Within PBE, the (10-11) surface of rhombohedral Y2TeO6 [R-3] (thickness t = 19.5 Å) is found to have an E_vac − E_VBM of 5.93 eV.
Within WC, the (10-10) surface of WZ indium(III) arsenide (thickness t = 3.7 Å) is found to have an E_vac − E_VBM of 5.06 eV. In experiments on InAs (F-43m), the ionisation energy is 5.3 eV (photoemission threshold).
Within LDA, the (10-10) surface of wurtzite boron monophosphide [P6_3mc] (thickness t = 5.5 Å) is found to have an E_vac − E_VBM of 5.66 eV.
Neutral antisite Se on the Ge sublattice (Se_Ge) (site 1 of 2) in a sheet of GeAsSe (supercell of 24 atoms) was studied in PBEsol (remark: doubtful), where its E_vac − E_VBM equals 5.05 eV.
The (010) surface of orthorhombic Cd3SSeTe [Imm2] (thickness t = 4.4 Å) was studied in PBE, where its E_vac − E_VBM equals 5.41 eV.
Within PBE, the (11-20) surface of trigonal NiAs2O6 [P-31m] (thickness t = 7.3 Å) is found to have an E_vac − E_VBM of 6.91 eV.
The (11-20) surface of rhombohedral NaLaOSe [R3m] (thickness t = 4.0 Å) was studied in r2SCAN, where its E_vac − E_VBM equals 5.03 eV.
Within r2SCAN+D3(BJ), the (100) surface of tetragonal gallium aluminum arsenide (GaAl2As3) [I-4m2] (thickness t = 10.1 Å) is found to have an E_vac − E_VBM of 5.49 eV.
The (10-10) surface of wurtzite MgTe [P63mc] (11.9 Å film) was studied in PBE+D3, where its E_vac − E_VBM equals 5.85 eV.
A free-standing 2D crystal of monoclinic diphosphorus triselenide [P2_1/c] (number of layers: 1) was studied in HSE06, where its E_vac − E_VBM equals 6.01 eV.
The (010) surface of monoclinic Cd4SSeTe2 [Cm] (thickness t = 8.8 Å) was studied in PBEsol, where its E_vac − E_VBM equals 5.52 eV.
The (001) surface of rock-salt lead(II) telluride (thickness t = 16.1 Å) was studied in PBEsol, where its E_vac − E_VBM equals 4.56 eV. When PbTe (Fm-3m) is measured, the ionisation energy is 5 eV (sum of gap and electron affinity).
The (11-20) surface of rhombohedral InBP2 [R3m] (thickness t = 7.3 Å) was studied in PBEsol, where its E_vac − E_VBM equals 5.02 eV.
The (11-20) surface of alpha-GeTe [R3m] (10.6 Å film) was studied in PBE, where its E_vac − E_VBM equals 4.84 eV.
Within PBEsol+D3(BJ), a free-standing 2D crystal of rhombohedral Sb2Se2Te [R3m] (2-layer stack) (remark: doubtful) is found to have an E_vac − E_VBM of 5.58 eV.
The (100) surface of orthorhombic GeSc2Se2Te2 [Imm2] (thickness t = 5.6 Å) was studied in PBEsol, where its E_vac − E_VBM equals 4.72 eV.
The (110) surface of tetragonal germanium(IV) selenide [I-42d] (thickness t = 10.7 Å) was studied in LDA, where its E_vac − E_VBM equals 6.20 eV.
Within PBE, a free-standing 2D crystal of PtSTe (remark: doubtful) is found to have an E_vac − E_VBM of 6.28 eV.
A free-standing 2D crystal of BiSbTe3 was studied in LDA, where its E_vac − E_VBM equals 5.29 eV.
A free-standing 2D crystal of trigonal In2SeS [P3m1] (number of layers: 1) was studied in r2SCAN+D3(BJ) (remark: doubtful), where its E_vac − E_VBM equals 6.57 eV.
Within rev-vdW-DF2, a free-standing 2D crystal of monoclinic Bi2Sb2SeTe5 [C2/m] (2-layer stack) is found to have an E_vac − E_VBM of 5.16 eV.
The (110) surface of orthorhombic NaSi2N3 [Cmc2_1] (thickness t = 9.5 Å) was studied in HSE06@PBE, where its E_vac − E_VBM equals 5.37 eV.
The (11-20) surface of In2GaAl2As5 [R3m] (6.2 Å film) was studied in LDA, where its E_vac − E_VBM equals 5.27 eV.
Within HSE06@PBE, the (110) surface of B1 muriate of potash (thickness t = 13.3 Å) is found to have an E_vac − E_VBM of 6.81 eV. When KCl (Fm-3m) is measured, the ionisation energy is 8.6 eV (slow-electron absorption).